orthorhombic intermetallic Co₃PdMn₂ [Amm2, orthorhombic] by PBEsol (remark: doubtful) => volume 11 Å3/atom
monoclinic C₁₈H₈N₄O₂ [C2/m, monoclinic], at 2 GPa by r2SCAN+D3(BJ) => volume 9 Å3/atom; vs lab value: C18H8N4O2 (C2/m) at ambient pressure: volume = 10.04 Å³/atom (296 K, diffraction)